Simulation summary

Cs3KNa4Se2Te2 (I4mm); PBEsol; density: 3.754 g/cm³; mean distance to the nearest neighbour: 3.222 Å; lattice constant a: 7.086 Å; lattice constant c: 16.61 Å; mean distance from K to its 9 nearest neighbours: 3.759 Å; mean distance from Cs to its 9 nearest neighbours: 3.772 Å
Pt₂Co₃Ni₂Al₇ (P2/m); r²SCAN; density: 8.311 g/cm³; mean distance to the nearest neighbour: 2.493 Å; lattice constant a: 6.462 Å; lattice constant b: 2.986 Å; lattice constant c: 9.133 Å; β of the conventional cell: 98.06 °
vacancy-ordered double perovskite Cs₂SnBr₆; PBEsol; density: 4.547 g/cm³; mean distance to the nearest neighbour: 2.890 Å; lattice constant a: 10.81 Å; mean distance from Cs to its 12 nearest neighbours: 3.822 Å; vs observed: a = 10.77 Å (powder, diffraction)
stannite Cu2ZnGeSe4 (I-42m); r²SCAN; density: 5.535 g/cm³; mean distance to the nearest neighbour: 2.406 Å; lattice constant a: 5.580 Å; lattice constant c: 11.20 Å; mean distance from Se to its 4 nearest neighbours: 2.419 Å; vs observed: density = 5.54 g/cm³ (tetragonal stannite, calculated from X-ray cell), a = 5.62, c = 11.06 Å (stannite)
In₂Al₃GaN₂As₄ (P1); PBEsol; density: 5.022 g/cm³; mean distance to the nearest neighbour: 2.151 Å; lattice constant a: 6.532 Å; lattice constant b: 6.532 Å; lattice constant c: 6.622 Å; mean distance from Al to its nearest neighbour: 1.916 Å
CaZrGe2O7 (C2); r²SCAN; density: 4.349 g/cm³; mean distance to the nearest neighbour: 1.827 Å; lattice constant a: 7.016 Å; lattice constant b: 8.823 Å; lattice constant c: 4.891 Å; β of the conventional cell: 101.4 °
ordered Mo₂.₅W₀.₅Al₄ (Amm2); r²SCAN; density: 6.860 g/cm³; mean distance to the nearest neighbour: 2.685 Å; lattice constant a: 4.532 Å; lattice constant b: 4.532 Å; lattice constant c: 20.73 Å; mean distance from W to its 14 nearest neighbours: 2.878 Å
MoAsP (P1); r²SCAN; density: 7.023 g/cm³; mean distance to the nearest neighbour: 2.351 Å; lattice constant a: 5.962 Å; lattice constant b: 6.084 Å; lattice constant c: 6.085 Å; mean distance from P to its nearest neighbour: 2.282 Å
CaZn₂AlSn (F222); r²SCAN; density: 5.064 g/cm³; mean distance to the nearest neighbour: 2.690 Å; mean distance from Al to its 8 nearest neighbours: 2.853 Å; mean distance from Sn to its 8 nearest neighbours: 2.853 Å
ordered In₀.₅Ga₀.₅Cu (P4/mmm); r²SCAN; density: 8.475 g/cm³; mean distance to the nearest neighbour: 2.757 Å; mean distance from In to its 12 nearest neighbours: 2.787 Å; mean distance from Cu to its 12 nearest neighbours: 2.787 Å
Ti₈Pb₃SiN₄ (R3̄m); r²SCAN; density: 7.710 g/cm³; mean distance to the nearest neighbour: 2.308 Å; lattice constant a: 6.365 Å; lattice constant c: 20.05 Å; mean distance from Pb to its 12 nearest neighbours: 3.079 Å; mean distance from Si to its 12 nearest neighbours: 3.063 Å
MgCd₃Sc₆Ag₂ (I4mm); r²SCAN; density: 5.489 g/cm³; mean distance to the nearest neighbour: 2.990 Å; lattice constant a: 4.903 Å; lattice constant c: 21.32 Å; mean distance from Mg to its 14 nearest neighbours: 3.254 Å; mean distance from Cd to its 14 nearest neighbours: 3.247 Å
Pb₆Sn₂Te₅S₃ (Cm); r²SCAN; density: 7.130 g/cm³; mean distance to the nearest neighbour: 2.925 Å; lattice constant a: 29.21 Å; lattice constant b: 4.440 Å; lattice constant c: 7.983 Å; β of the conventional cell: 94.82 °
Pb₂Si₄CGe₅ (R3); r²SCAN; density: 5.963 g/cm³; mean distance to the nearest neighbour: 2.295 Å; lattice constant a: 6.274 Å; lattice constant c: 22.11 Å; mean distance from Pb to its 4 nearest neighbours: 2.850 Å
W3SeS (Cmcm); r²SCAN+rVV10; density: 12.67 g/cm³; mean distance to the nearest neighbour: 2.539 Å; lattice constant a: 4.195 Å; lattice constant b: 19.72 Å; lattice constant c: 4.200 Å; mean distance from S to its 4 nearest neighbours: 2.414 Å
Mo₄CoGaSe₂S₆ (R3m); r²SCAN; density: 5.667 g/cm³; mean distance to the nearest neighbour: 2.254 Å; lattice constant a: 7.107 Å; lattice constant c: 17.34 Å; mean distance from S to its nearest neighbour: 2.202 Å; mean distance from Se to its nearest neighbour: 2.330 Å
Sr₂CaPdAl₃Ge₂ (Amm2); r²SCAN; density: 4.555 g/cm³; mean distance to the nearest neighbour: 2.842 Å; lattice constant a: 4.516 Å; lattice constant b: 12.40 Å; lattice constant c: 7.134 Å; mean distance from Ca to its 15 nearest neighbours: 3.355 Å
K₃RbCl₈F₄ (I4/mmm); HSE06; density: 2.250 g/cm³; mean distance to the nearest neighbour: 2.312 Å; lattice constant a: 7.678 Å; lattice constant c: 14.08 Å; mean distance from Rb to its 4 nearest neighbours: 2.783 Å; mean distance from K to its 4 nearest neighbours: 2.692 Å
In₈Al₂AsPSb₈ (C222); HSE06; density: 5.303 g/cm³; mean distance to the nearest neighbour: 2.719 Å; lattice constant a: 6.357 Å; lattice constant b: 31.81 Å; lattice constant c: 6.357 Å; mean distance from P to its 4 nearest neighbours: 2.619 Å
W₅Sn (Cmmm); r²SCAN; density: 17.35 g/cm³; mean distance to the nearest neighbour: 2.742 Å; lattice constant a: 4.497 Å; lattice constant b: 13.59 Å; lattice constant c: 3.252 Å; mean distance from W to its 8 nearest neighbours: 2.775 Å
W₂S₅O (C2/m); r²SCAN; density: 4.186 g/cm³; mean distance to the nearest neighbour: 2.111 Å; lattice constant a: 8.051 Å; lattice constant b: 9.053 Å; lattice constant c: 5.923 Å; β of the conventional cell: 91.33 °
Mo₃TeSSe₄ (Cm); r²SCAN+D3(BJ); density: 6.701 g/cm³; mean distance to the nearest neighbour: 2.503 Å; lattice constant a: 13.36 Å; lattice constant b: 3.322 Å; lattice constant c: 10.18 Å; β of the conventional cell: 123.1 °
Al₃GaNPAs₂ (Cm); r²SCAN; density: 3.883 g/cm³; mean distance to the nearest neighbour: 2.133 Å; lattice constant a: 7.510 Å; lattice constant b: 7.499 Å; lattice constant c: 6.448 Å; β of the conventional cell: 125.5 °
Ba₂Sr₂TiCoO₈ (Amm2); PBEsol; density: 5.966 g/cm³; mean distance to the nearest neighbour: 2.117 Å; lattice constant a: 5.449 Å; lattice constant b: 5.452 Å; lattice constant c: 12.83 Å; mean distance from Sr to its 9 nearest neighbours: 2.673 Å